We ran PW91 on hexagonal TaSnS4 (space group P-6m2, hexagonal) and found that its density of states within about 0.2 eV of the Fermi level is 0.466 states/eV per atom.
When rhombohedral PdFe (space group R-3m, rhombohedral) is calculated with PET-OMat-S (machine-learned potential) (remark: without LO-TO splitting), the top optical phonon is 238 cm⁻¹.
When orthorhombic InAlPAs (space group Pmm2, orthorhombic) is calculated with PBEsol, the energy of formation is -0.3 eV per atom.
When hexagonal AlGa3B4N4P4 (space group P-6m2, hexagonal) ((0001)-plane biaxial strain: +2%) is calculated with PBE+D3(BJ), the calculated band gap is 0.3 eV.
We ran HSEsol on monoclinic YAlGa2N4 (space group Cm, monoclinic) and found that its calculated smallest direct gap is 2.577 eV.
When hexagonal Ni7Si4 (space group P-6m2, hexagonal) is calculated with SCAN (remark: doubtful: it includes the strain energy of another functional's geometry), the energy of formation is -0.5 eV per atom.
When orthorhombic Ta2SiGe (space group Pmm2, orthorhombic) is calculated with WC, the density of states within about 0.2 eV of the Fermi level is 0.362 states/eV per atom and the mean Fermi velocity is 6.901 10⁵ m/s.
When orthorhombic GeSiO4 (space group Cmmm, orthorhombic) (applied [001]–[010] shear of +4.5%) is calculated with LDA, the static permittivity is 12.
In experiments on Cr2F5 (C2/c), the ordered moment is 3.59 μB (for Cr, the larger of two sites', assigned to Cr²⁺, at 2 K, by neutron diffraction, on a powder). We ran LDA+U on Cr2F5 (space group C2/c) (-2.25% uniaxial strain along [010]) and found that its largest spin moment on one atom is 2.981 μB.
When orthorhombic TaNbMo2Al12 (space group Pmmm, orthorhombic) ((001)-plane biaxial strain: -1.5%) is calculated with r²SCAN, the density of states within about 0.4 eV of the Fermi level is 0.372 states/eV per atom, the energy relative to the unstrained cell is 7.711 meV/atom and the mean in-plane stress, positive in tension is -5.470 GPa.
We ran PBEsol on trigonal LaLuO3 (space group P3m1, trigonal) and found that its hole mass (harmonic mean over directions) is 1.149 m_e.
When trigonal GaAlN2 (space group P3m1, trigonal) is calculated with PW91, the shear modulus (Hill average) is 109.0 GPa, the Young's modulus (Hill average) is 271.6 GPa, the elastic constant C11 is 334.3 GPa, the elastic constant C12 is 114.6 GPa and the elastic constant C13 is 85.70 GPa.
We ran PBEsol on rhombohedral LaVO3 (space group R-3c, rhombohedral) (applied [11-20]–[1-100] shear of +4.5%) (remark: doubtful: the cell may not be fully relaxed) and found that its mean distance to the nearest neighbour is 2.053 Å, its shortest distance from V to its first shell of neighbours is 1.952 Å and its longest distance from V to its first shell of neighbours is 1.996 Å.
When cubic SrCo3Rh4O12 (space group Im-3, cubic) is calculated with PBE+U, the lattice constant a is 7.491 Å.
When V3MoNi8 (space group C2/m) is calculated with MACE-MPA-0 (machine-learned potential), the energy of formation is -0.2 eV per atom.
When tetragonal rutile SnO2 (external pressure of 12 GPa) is calculated with PBE, the hole mass (harmonic mean over directions) is 1.440 m_e.
In the lab, Fe (Im-3m) shows a C12 of 141 GPa (α, bcc, single crystal, 298 K), a C44 of 116 GPa (α (ferrite), single crystal), an ordered moment of 2.2 μB (for Fe, polarized neutron diffraction), a Poisson's ratio of 0.291 (treated as isotropic solid), a longitudinal speed of sound of 5.9 km/s (isotropic material) and a transverse speed of sound of 3220 m/s. We ran rev-vdW-DF2 on bcc Fe (space group Im-3m) and found that its elastic constant C12 is 160.6 GPa, its elastic constant C44 is 114.1 GPa, its largest spin moment on one atom is 2.122 μB, its Poisson's ratio (Hill average) is 0.303, its longitudinal speed of sound in a polycrystal is 6.311 km/s and its transverse speed of sound in a polycrystal is 3.356 km/s.
We ran PBE on cubic CoGa (space group Pm-3m, cubic) (cell parameters taken from RuGa) and found that its density of states within about 0.2 eV of the Fermi level is 0.707 states/eV per atom, its mean Fermi velocity is 3.169 10⁵ m/s, its spin polarisation near the Fermi level is 37.71 %, its largest spin moment on one atom is 0.373 μB, its Drude plasma energy (mean over directions) is 4.341 eV and its resistivity times mean free path, ρλ (mean over directions) is 10.49 10⁻¹⁶ Ω m².
When orthorhombic SrAl2Se4 (space group Cccm, orthorhombic) (cell parameters taken from SrGa2Se4) is calculated with PBEsol+D3(BJ) (remark: doubtful), the hole mass (harmonic mean over directions) is 0.704 m_e.
We ran PBEsol on tetragonal CuInO2 (space group P4mm, tetragonal) (external pressure of 12 GPa) (remark: doubtful) and found that its lattice constant c is 2.897 Å and its change in volume is -9.973 %.
When BaFe4Sb12 (space group Im-3) is calculated with PBEsol, the net moment is 0.1 μB per atom.
When trigonal GeSi3C3Sn (space group P3m1, trigonal) (external pressure of 6 GPa) is calculated with r²SCAN, the volume is 14 Å³ per atom.
We ran LDA on orthorhombic CoNi3Si2 (space group Pmc21, orthorhombic) (applied [100]–[010] shear of +4.5%) and found that its density of states within about 0.4 eV of the Fermi level is 0.494 states/eV per atom, its energy relative to the unstrained cell is 6.195 meV/atom and its shear stress is 4.259 GPa.
We ran PBEsol on trigonal Hf2SSe2Te (space group P3m1, trigonal) ((0001)-plane biaxial strain: +1.2%) and found that its density of states within about 0.2 eV of the Fermi level is 0.182 states/eV per atom.